Computed values

According to TM, TiCoCu [I4mm] (at 7.5 GPa) has a magnetic moment of 0.18 μB/atom.
According to DFT-LDA, Fe₃SnCd₂ [P4/mmm] (remark: doubtful: it relaxed to a cell whose proportions differ from the given one's by over 8%) has a magnetic moment of 0.89 μB/atom.
According to HSE, Fe₂Ni₅Zn [I4/mmm] has a magnetic moment of 1.12 μB/atom.
According to SCAN, Ta2RuCo [P4/mmm] (at 8 GPa) has a magnetic moment of 0.00 μB/atom.
At the r²SCAN level, Ta4VFe5 [P4/mmm] (remark: doubtful) shows a magnetic moment of 0.48 μB/atom.
At the vdW-DF-cx level, Fe2PtCo2NiGa2 [P-4m2] shows a magnetic moment of 0.99 μB/atom.
According to PBEsol+SOC, MgIrF₆ [R-3] has a magnetic moment of 0.04 μB/atom.
At the DFT-LDA level, Co₄IrPtNi₂Al₈ [Fmm2] shows a magnetic moment of 0.00 μB/atom.
According to PBEsol+SOC, CeSeF [P6₃/mmc] (on the lattice of CeSF) has a magnetic moment of 0.28 μB/atom.
At the WC level, Ti₅MoFe₆ [Immm] shows a magnetic moment of 0.13 μB/atom.
At the DFT-LDA level, infinite-layer LaNiO₂ (+0.8% uniaxial strain along [001]) shows a magnetic moment of 0.03 μB/atom.
According to OFR2, TiOsFeAl [F-43m] (+3.6% biaxial strain in the (001) plane) has a magnetic moment of 0.22 μB/atom.
According to HSE, Fe₃Co₃Pt₂ [Fmmm] has a magnetic moment of 2.01 μB/atom.
At the GGA-PBEsol level, ReFeGe [P63/mmc] (on the lattice of MnFeGe) shows a magnetic moment of 0.00 μB/atom.
In experiments on FeBr2 (P-3m1), the saturation moment per atom is 1.416 μB (in a saturating field, 4.2 K, magnetization above the metamagnetic transition at 3.15 T). At the v2-sregTM level, CdI2-type ferrous bromide (spins up-up-down) shows a magnetic moment of 0.44 μB/atom.
According to OFR2, Fe₄IrCoGe₂ [P-4m2] has a magnetic moment of 1.28 μB/atom.
According to GGA-PBEsol, Ti2CrCoPt2Al2 [Pmmm] (+0.75% uniaxial strain along [100]) has a magnetic moment of 0.07 μB/atom.
According to GGA-PBEsol, Zn₅CuSiO₈ [Immm] (remark: doubtful: two programs disagree under PBEsol) has a magnetic moment of 0.06 μB/atom.
According to WC, Mo₂CrPdN [P4/mmm] has a magnetic moment of 0.09 μB/atom.
According to TASK, V2MoSe6 [P-6m2] has a magnetic moment of 0.22 μB/atom.
At the r²SCAN level, HfVPtS₆ [Cm] shows a magnetic moment of 0.11 μB/atom.
At the LDA+U level, VOF2 [Imm2] (spins parallel) shows a magnetic moment of 0.25 μB/atom.
At the r²SCAN+SOC level, TaCo [Pm-3m] (remark: not the ground state) shows a magnetic moment of 0.92 μB/atom.
At the PBEsol+SOC level, TbPdC₂ [Amm2] shows a magnetic moment of 1.43 μB/atom.